DFT results

crystal & symmetry & system & functional & result & expt. \\
\hline
ZnPb$_2$HgS$_4$ (zinc lead mercury sulfide) & P$\bar{4}$2m, no. 111 & - & DFT-r2SCAN & lowest optical phonon at the zone centre (negative if imaginary) 29.33 cm⁻¹ & - \\
ZnMg$_5$S$_2$Te$_4$ & P3m1, no. 156 & +1.2% biaxial strain in the (0001) plane & DFT-PBEsol & lowest optical phonon at the zone centre (negative if imaginary) 22.88 cm⁻¹ & - \\
Ca$_2$HfS$_4$ (calcium hafnium sulfide) & I4/mmm, no. 139 & - & DFT-PBEsol & lowest optical phonon at the zone centre (negative if imaginary) -115.6 cm⁻¹ & - \\
ScRhPtAu intermetallic & Pmmm, no. 47 & - & DFT-HSE06 & lowest optical phonon at the zone centre (negative if imaginary) 93.40 cm⁻¹ & - \\
BaIn$_2$PbCl$_6$ (barium indium lead chloride) & R3, no. 146 & on the lattice of SrIn2PbCl6 & DFT-r2SCAN & lowest optical phonon at the zone centre (negative if imaginary) 30.91 cm⁻¹ & - \\
Sr2GeAl7 & P-4m2 & - & SevenNet-0 (machine-learned potential) & lowest optical phonon at the zone centre (negative if imaginary) 26.52 cm⁻¹ & - \\
KNbS2 & P-6m2 & - & DFT-PBEsol & lowest optical phonon at the zone centre (negative if imaginary) 116.6 cm⁻¹; mean electronic relative permittivity 10.46; long-wavelength refractive index (mean over directions) 3.233 & - \\
CdIrNiPb intermetallic & F$\bar{4}$3m, no. 216 & - & DFT-PBEsol & lowest optical phonon at the zone centre (negative if imaginary) 77.73 cm⁻¹ & - \\
LaAlO3 & Imma & - & DFT-PBEsol & lowest optical phonon at the zone centre (negative if imaginary) 35.06 cm⁻¹; mean electronic relative permittivity 4.781; long-wavelength refractive index (mean over directions) 2.187 & LaAlO3 (perovskite, R-3c): electronic permittivity = 4.51 (single crystal, FTIR reflectivity with factorized TO-LO fit); LaAlO3 (phase not stated): refractive index = 4.98 (at 299792 nm, at 1 THz) \\
Sn3GeSe4 & Cm & - & DFT-r2SCAN & lowest optical phonon at the zone centre (negative if imaginary) 18.13 cm⁻¹ & - \\
Al$_2$GaB$_2$N$_5$ & Imm2, no. 44 & - & PET-OMAD-S (machine-learned potential) & lowest optical phonon at the zone centre (negative if imaginary) 177.1 cm⁻¹; mean lattice thermal conductivity at 300 K 49.12 W/(m K); mean lattice thermal conductivity at 300 K with a single isotope of each element 51.18 W/(m K) & - \\
Mo$_3$NbSe$_2$Te$_6$ & P3m1, no. 156 & - & r²SCAN+rVV10 & lowest optical phonon at the zone centre (negative if imaginary) 15.09 cm⁻¹ & - \\